{"formula": "AlGaPAs", "sg": "R3m", "xc": "DFT (LDA)", "V/N [Å³/atom]": 21.0}
{"formula": "Nb", "sg": "Im-3m", "measured": "volume = 18.07 Å³/atom (diffraction)", "xc": "optB88-vdW", "V/N [Å³/atom]": 18.0}
{"formula": "Pb2SSe", "sg": "P4mm", "xc": "DFT-PBEsol", "V/N [Å³/atom]": 27.1}
{"formula": "HfZrGe2O8", "sg": "I-4", "xc": "SevenNet-0 (machine-learned potential)", "V/N [Å³/atom]": 10.7}